Calculated properties

Task: estimate the HSE06+D3(BJ)-ATM result for HfSTe (space group R3m).
Answer: theoretical band gap 0.72 eV

Q: What does PBE give for GePb (space group No. 119) (remark: doubtful)?
A: The density of states within about 0.2 eV of the Fermi level is 0.550 states/eV per atom.

Task: estimate the GW (G₀W₀@PBEsol) result for AlAs2Ga2P (space group No. 6).
Answer: theoretical band gap 1.81 eV

Task: estimate the r2SCAN+rVV10 result for S2Se2TaW (space group No. 187).
Answer: density of states within about 0.2 eV of the Fermi level 0.415 states/eV per atom

Task: estimate the MACE-MPA-0 (machine-learned potential) result for SiTi (space group No. 65).
Answer: volume 14.4 Å³/atom

Q: What does PET-OMAD-S (machine-learned potential) give for AsO10PSb2 (space group No. 5) (-1.5% uniaxial strain along [001])?
A: The volume is 13.0 Å³/atom.

Task: estimate the WC result for ClLi (space group No. 194).
Answer: energy relative to the rocksalt structure 102.0 meV/atom

Q: What does PW91 give for N3Sc2Y (space group No. 139)?
A: The bulk modulus is 174 GPa.

Q: What does PBEsol give for cubic Laves phase CaPd2?
A: The Poisson's ratio (Hill average) is 0.322, the longitudinal speed of sound in a polycrystal is 4.695 km/s, the transverse speed of sound in a polycrystal is 2.407 km/s and the elastic Debye temperature is 304.4 K.

Q: What does CHGNet 0.3.0 (machine-learned potential) give for Al2PtTi (space group No. 225) (+1% uniaxial strain along [110])?
A: The energy relative to the unstrained cell is -2.382 meV/atom and the uniaxial stress, positive in tension is -2.015 GPa.

Q: What does r²SCAN give for O4SiTi (space group No. 51) (remark: doubtful)?
A: The hole mass (harmonic mean over directions) is 1.338 m_e.

Task: estimate the PBE result for YGaAlN3 (space group Cm) (+3% uniaxial strain along [100]).
Answer: energy relative to the unstrained cell 5.811 meV/atom and uniaxial stress, positive in tension 4.919 GPa

Task: estimate the PBEsol result for Ga2LiNaSe4 (space group No. 20) (+1.5% uniaxial strain along [010], other dimensions held).
Answer: mean electron effective mass 0.24 m_e

Q: What does LDA give for BaClCsI2 (space group No. 123)?
A: The theoretical smallest direct gap is 3.552 eV.

Task: estimate the PBE result for Ge8Si7Sn (space group No. 8) (-2.4% biaxial strain in the (100) plane).
Answer: theoretical band gap 0.17 eV

Task: estimate the revPBE result for L12 TiPd3 (space group Pm-3m) (remark: doubtful).
Answer: density of states within about 0.2 eV of the Fermi level 0.381 states/eV per atom

Q: What does r2SCAN+D3(BJ) give for CdCl8Na6 (space group No. 225)?
A: The formation energy is -2.02 eV/atom.

Q: What does PBEsol give for Ag6Mg (space group No. 139) (-1% uniaxial strain along [100])?
A: The lattice constant c is 27.81 Å, the density is 9.453 g/cm³, the mean distance to the nearest neighbour is 2.857 Å, the shortest distance from Mg to its first shell of neighbours is 2.860 Å, the longest distance from Mg to its first shell of neighbours is 2.928 Å and the mean transverse strain is 0.388 %.

Task: estimate the PBEsol result for AlAs2TiTl (space group No. 115).
Answer: lattice constant a 3.935 Å, lattice constant c 7.952 Å, density 5.786 g/cm³ and mean distance to the nearest neighbour 2.654 Å

Q: What does SevenNet-l3i5 (machine-learned potential) give for In4Ni (space group No. 68) (+1% biaxial strain in the (001) plane)?
A: The energy relative to the unstrained cell is 1.009 meV/atom and the mean in-plane stress, positive in tension is 0.689 GPa.

Q: What does rSCAN give for IrO5W (space group No. 38) (-1.6% biaxial strain in the (001) plane)?
A: The density of states within about 0.2 eV of the Fermi level is 0.219 states/eV per atom, the energy relative to the unstrained cell is 13.78 meV/atom and the mean in-plane stress, positive in tension is -10.62 GPa.

Task: estimate the PBEsol result for GeNi6Si (space group No. 123) (-2% biaxial strain in the (001) plane).
Answer: energy relative to the unstrained cell 9.161 meV/atom and mean in-plane stress, positive in tension -7.335 GPa

Measurements on NNb (hexagonal epsilon, P63/mmc) find a Young's modulus of 510 GPa (ceramic, 300 K, ultrasonic measurements). Measurements on NNb (hexagonal epsilon-NNb, P63/mmc) find a shear modulus of 200.5 GPa (ceramic, 300 K, ultrasonic interferometry).
Task: estimate the r²SCAN result for WC-type NNb (space group No. 187).
Answer: density of states within about 0.2 eV of the Fermi level 0.084 states/eV per atom, shear modulus (Hill average) 225.7 GPa, Young's modulus (Hill average) 552.0 GPa, elastic constant C11 598.8 GPa, elastic constant C12 218.0 GPa and elastic constant C13 137.9 GPa

Task: estimate the revTPSS result for F6LiNb (space group No. 148).
Answer: theoretical smallest direct gap 5.611 eV

Q: What does PET-OMat-S (machine-learned potential) give for AlAs3BiIn3 (space group No. 160)?
A: The volume is 30.4 Å³/atom.

Q: What does MACE-MPA-0 (machine-learned potential) give for Al6C3O2 (space group R-3m)?
A: The elastic constant C44 is 51.68 GPa.

Task: estimate the PBE result for Cl6Cs2PbSn (space group No. 83).
Answer: mean electron effective mass 0.27 m_e

Q: What does LDA give for C2Hf3Mo3N4 (space group No. 156)?
A: The density of states within about 0.4 eV of the Fermi level is 0.406 states/eV per atom.

In the lab, Cu (Fm-3m) at ambient pressure shows a volume of 11.58 Å³/atom (diffraction).
Q: What does SevenNet-l3i5 (machine-learned potential) give for hcp Cu (space group No. 194) (at 4.5 GPa)?
A: The volume is 11.5 Å³/atom.

Q: What does r²SCAN give for AsIn3PSb (space group No. 156)?
A: The volume is 29.7 Å³/atom.

Q: What does PBE give for an ultrathin sheet of Mo2ReS5Se?
A: The formation energy is -0.64 eV/atom.

Task: estimate the PBEsol result for Ag2Cu7Ni3 (space group No. 115) (remark: doubtful).
Answer: density of states within about 0.4 eV of the Fermi level 0.580 states/eV per atom